Compound & Symmetry & Case & Theory & Remark & V/N [A^3/atom] & experiment \\
\hline
Co$_2$AlNi intermetallic & Pmmm, No. 47 & - & EAM (force field) & - & 12 & - \\
BAlSb$_2$ & P$\bar{4}$m2, No. 115 & +1.2% uniaxial strain parallel to [110] & PBE & - & 24 & - \\
BaZnC2O6 & R-3m & - & MACE-MPA-0 (machine-learned potential) & - & 13 & - \\
gallium indium nitride (Ga$_2$InN$_3$) & P$\bar{3}$m1, No. 164 & - & LDA & - & 10 & - \\
Ti$_3$Pd$_3$GeSi$_2$ & P$\bar{6}$2m, No. 189 & - & PET-OMat-S (machine-learned potential) & - & 15 & - \\
titanium disulfide & P$\bar{3}$m1, No. 164 & (0001)-plane biaxial strain: +1.5% & GFN1-xTB (tight binding) & doubtful: it relaxed to a cell whose proportions differ from the given one's by over 8% & 18 & unstrained TiS2 (P-3m1): volume 19.14 Å³/atom (diffraction) \\
B2NAs & R3m & - & GFN1-xTB (tight binding) & - & 10 & - \\
cubic perovskite barium zirconate & - & P = 4.5 GPa & PET-OMat-S (machine-learned potential) & - & 15 & BaZrO3 (Pm-3m) at ambient pressure: volume 14.73 Å³/atom (diffraction) \\
LaGa$_2$ intermetallic & P6/mmm, No. 191 & - & PBE & - & 24 & volume 23.71 Å³/atom (diffraction) \\
rock salt gallium arsenide & - & - & r2SCAN & - & 19 & GaAs (F-43m): volume 22.59 Å³/atom (diffraction) \\
hafnium iron carbide (HfFe$_2$C) & Fm$\bar{3}$m, No. 225 & - & PBEsol & - & 11 & - \\
sodium disilicate & P4/mmm, No. 123 & - & PBE & - & 10 & Na2Si2O5 (P21/c): volume 12.80 Å³/atom (diffraction) \\
magnesium cadmium oxide (Mg$_5$Cd$_2$O$_7$) & C2/m, No. 12 & - & r2SCAN & - & 11 & - \\
HgSiN$_2$ & P3m1, No. 156 & P = 5 GPa & r2SCAN & - & 12 & - \\
Nb3ReS4Se4 & P3m1, trigonal & (0001) plane strained biaxially by -2% & PBE+D3(BJ) & - & 19 & - \\
lead silicide (Pb$_2$Si) & Imm2, No. 44 & - & LAK & - & 36 & - \\
Na$_3$Cl$_2$I & P$\bar{3}$m1, No. 164 & (0001)-plane biaxial strain: +0.8% & PET-MAD-S 1.6 (machine-learned potential) & - & 26 & - \\
zirconium titanium oxide (Zr$_3$TiO$_8$) & C222, No. 21 & - & PBE & - & 14 & - \\
Ta2Nb5VN8 & P3m1 & - & PET-MAD-S 1.6 (machine-learned potential) & - & 13 & - \\
R8 germanium & R$\bar{3}$, No. 148 & - & PET-OMAD-S (machine-learned potential) & - & 20 & Ge (Fd-3m): volume 22.64 Å³/atom (298 K, diffraction) \\
Lu3InN4 & C2/c & - & PBEsol & - & 13 & - \\
Fe$_2$PtPd intermetallic & I4/mmm, No. 139 & - & PBEsol & - & 13 & - \\
chromium ruthenium phosphide (Cr$_3$Ru$_3$P$_2$) & Pm, No. 6 & - & PET-MAD-S 1.6 (machine-learned potential) & - & 13 & - \\
Ag$_2$Ga$_3$ intermetallic & P$\bar{3}$m1, No. 164 & - & MACE-MPA-0 (machine-learned potential) & - & 20 & - \\
In$_6$P$_3$As$_2$Sb & P3m1, No. 156 & - & MACE-MPA-0+D3(BJ) (machine-learned potential) & - & 28 & - \\
Cd$_2$SeTe & Cm, No. 8 & - & PET-OMAD-S (machine-learned potential) & - & 31 & - \\
Hf$_3$Sn$_2$Se$_6$Te$_4$ & P3m1, No. 156 & - & PBE+D3(BJ) & - & 27 & - \\
D022 tantalum trialuminide & - & P = 4 GPa & EAM (force field) & - & 16 & TaAl3 (I4/mmm) at ambient pressure: volume 15.75 Å³/atom (293 K, diffraction) \\
cubic zirconium oxysulfide & - & - & PBE & - & 16 & volume 15.40 Å³/atom (diffraction) \\
MgZn$_3$Se$_2$Te$_2$ & P3m1, No. 156 & (0001)-plane biaxial strain: +2.4% & AM05 & - & 28 & - \\
tantalum niobium phosphide (TaNbP$_2$) & P$\bar{6}$, No. 174 & - & PBEsol & - & 18 & - \\
Ga$_5$PAs$_4$ & R3m, No. 160 & (0001)-plane biaxial strain: -0.5% & PBE & - & 23 & - \\